## Si-C bond breaking by acid hydrolysis (H₃O⁺, aqueous) in the SiF₃-CH₃ cluster model of a low-dielectric-constant organosilicate, 6 further explicit waters, etchant at 1 mol/L, associative path
ωB97M-V/C-PCM//B3LYP-D4 results
remark: this method missed its lab check; the change with temperature is unreliable; probably too high, as the hydronium must stay beside the bond
common logarithm of the transition-state theory (TST) rate per bond per second in 1 molar etchant at 80 °C: -13.8
common logarithm of the transition-state theory (TST) rate per bond per second in 1 molar etchant at 160 °C: -10.8

## a-InGaZnO₄ cooled at a rate of 270 × 10¹² K/s, O atom (bonded to 3 In and 1 Zn; 2.86 Å from the defect) at an O vacancy holding one H (charge -1; as H on metal; the missing O was bonded to 2 In and 2 Zn; nearest metals Zn at 1.8 Å, In at 2.1 Å, Zn at 2.1 Å, In at 2.4 Å and Ga at 3.3 Å)
LAK on r²SCAN geometries results
remark: such values missed their lab check; a learned potential made the glass; it may ionize in a larger cell; metals trap two of the electrons, and in HSE06 such forms are almost never as stable as charge +1
¹⁷O quadrupolar coupling constant C_Q: -1.27 MHz

## single gas-phase pair of neutral Sr and Mo atoms, lowest electronic state found, spin-unrestricted
scalar-relativistic PBE0 results
remark: unlike r2SCAN's
net unpaired electron count at an internuclear distance of 0.3 Å: 2
net unpaired electron count at an internuclear distance of 1.4 Å: 2
net unpaired electron count at an internuclear distance of 1.5 Å: 2
net unpaired electron count at an internuclear distance of 1.6 Å: 2
net unpaired electron count at an internuclear distance of 1.8 Å: 2

## one Co atom on free-standing graphene with a divacancy
HSE06+rVV10 on r²SCAN+rVV10 geometries results
remark: the same calculation in r2SCAN+rVV10 missed its lab check
E_bind at the most favourable binding site, free-atom reference, positive when bound: 5.44 eV
energy at the top of the pass-through barrier, relative to the atom far from the sheet: -5.24 eV
most favorable site energy, adatom on the perfect sheet as reference: -5.17 eV
energy change from an adatom on the pristine sheet to the transition state for crossing the sheet: -4.97 eV

## H interstitial in 1:1:4 (In:Ga:Zn) amorphous In-Ga-Zn oxide, mean over samples, Fermi level at the conduction band minimum, against ½H2
DD-PBE0 results
remark: a learned potential made the glass; the activation energy is too high, to judge by measurements
E_f + E_m (lowest formation energy, long-range migration barrier), q = +1: 0.68 eV

## the reaction CH2C(O)CHCCHC* → CCHCCHCO* + CH2* on Ir(111)
r²SCAN+rVV10//rev-vdW-DF2 results
remark: not checked against measurements
reaction energy with each species adsorbed separately: 0.32 eV

## the gas-phase reaction Ga(OEt)3 → GaH(OEt)2 + MeCHO
PBE0-D3(BJ) results
remark: not checked against measurements
enthalpy of activation, ΔH‡, at T = 298 K for one step: 144.9 kJ/mol
one-step activation entropy at 298 K and 1 bar: 2 J/(mol K)

## polar Pca2₁ phase of Hf₀.₅Zr₀.₅O₂ with 18.8 cat.% Dy and compensating vacancies on 4.69% of O sites, stress-free, one quasi-random Hf13Zr13Dy6O61 cell, single domain, axis 1 the long one and 3 along the polarization as counted from fluorite
r²SCAN+rVV10 results
remark: not checked against measurements; the polar phase is strongly distorted; a more distorted form of the stress-free polar phase is lower; uncertain, as one strain is very soft; functionals disagree widely
piezoelectric charge constant d33: -0.6 pm/V

## Al₃Sc (space group Pm3̄m)
PBEsol on r²SCAN geometries results
heat of formation: -0.47 eV per atom
lab value: formation enthalpy = -174 kJ/mol (L12 ordered cubic, 300 K)

## a-SiO₂ slab with 4.1 surface OH per nm², reaction O-H* + Ru(chd)(CO)3 → O-Ru(CO)3(chd·H)* (Ru(chd)(CO)3 = tricarbonyl(1,3-cyclohexadiene)ruthenium) at a full inhibitor layer of butylphosphonic acid (bound by BuPO3H2 + OH* → PC4H10O3* + H2O; 3.4 per nm²), less one molecule per cell,, 1.45 nm² cell, gas at 10 Pa
transition-state theory on rev-vdW-DF2//r²SCAN+rVV10 results
remark: not checked against measurements; one patch of a glass that a learned potential made; the product can fall back, so it assumes a further step that takes 1 s; the slab has a lower form; with estimated vibrations
log10 of the net rate per site in s⁻¹ at 150 °C, ignoring competing reactions: -26.8
log10 of the net rate per site in s⁻¹ at 250 °C, ignoring competing reactions: -24.6
log10 of the net rate per site in s⁻¹ at 350 °C, ignoring competing reactions: -23.1

## α-Al2O3 (space group R-3c), Y on Al's site, charge +1, spin 1/2, about C1 symmetry, nucleus: Al with 5 O at 1.79 to 2.00 Å, 2.34 Å from the atom with the most spin
PBEsol on HSE06 geometries results
local spin population from Voronoi analysis: -0.001 electrons

## wurtzite ZnO doped with 25% Be on the cation sites, stress-free, one quasi-random Zn36Be12O48 cell
r²SCAN+rVV10 results
average Born effective charge of Zn perpendicular to the c axis: 2.03 e
average Born effective charge of Zn along the c axis: 2.11 e
average Born effective charge of Be perpendicular to the c axis: 1.94 e
average Born effective charge of Be along the c axis: 1.95 e
average Born effective charge of O perpendicular to the c axis: -2.01 e
average Born effective charge of O along the c axis: -2.07 e